Q: What does r2SCAN give for trigonal Re3Nb2Ta (#164)?
A: The bulk elastic modulus is 284 GPa.

Q: What does HSEsol give for monoclinic ScCu2YTe4 (#10)?
A: The theoretical E_g^dir is 1.17 eV, the density ρ is 6.03 g/cc and the decomposition energy ΔE_d (compound minus competing phases) is 21 meV atom⁻¹.

Q: What does HSEsol give for tetragonal Pt4LiCs7Br8Cl16 (#115)?
A: The formation energy is -1.3 eV atom⁻¹.

Q: What does r2SCAN give for rhombohedral HfMgN2 (#166)?
A: The G is 144 GPa and the Young's modulus E is 347 GPa.

Q: What does r2SCAN give for orthorhombic GaPt2Ge (#31)?
A: The G is 56 GPa and the Young's modulus E is 149 GPa.

Q: What does r2SCAN give for the tetragonal MgLi8(100) surface (#139)?
A: The N2 adsorption energy ΔE_ads in the molecular state from r2SCAN is -1.28 eV.

Q: What does r2SCAN give for tetragonal Tc3Si (#86)?
A: The formation energy is -0.3 eV atom⁻¹.

Task: estimate the r2SCAN result for the tetragonal VCu2AgTe4(001) surface (#111) (remark: may be polar).
Answer: surface formation energy 0.4 J m⁻²

Q: What does r2SCAN give for monoclinic Li2W2O7 (lithium ditungstate) (#14)?
A: The formation energy is -2.4 eV atom⁻¹.

When Sc2Cu2O5 (Pna21) is measured, the volume is 11.26 Å³/atom (diffraction).
Q: What does r2SCAN+U+rVV10 give for orthorhombic Sc2Cu2O5 (#33)?
A: The volume per atom is 11 Å3/atom.

Task: estimate the r2SCAN+rVV10 result for K3Na3Bi7Te14 (R-3).
Answer: net magnetic moment μ 0.0 Bohr magnetons per atom

Q: What does r2SCAN+rVV10 give for Cs2RbAl2AsSe3 (P21/m)?
A: The net magnetic moment μ is 0.0 Bohr magnetons per atom.

Q: What does r2SCAN give for monoclinic ScBiLaNaO6 (#7)?
A: The net magnetic moment μ is 0.0 Bohr magnetons per atom.

Q: What does r2SCAN give for Sr4ON2 (P2/m)?
A: The G is 26 GPa and the Young's modulus E is 67 GPa.

Q: What does r2SCAN+rVV10 give for monoclinic Gd2BaKONI4 (#12)?
A: The net magnetic moment μ is 0.0 Bohr magnetons per atom.

Q: What does r2SCAN+rVV10 give for the (213) facet of tetragonal SiTe2 (silicon ditelluride) (#122) (remark: may be polar)?
A: The surface formation energy is 0.6 J m⁻².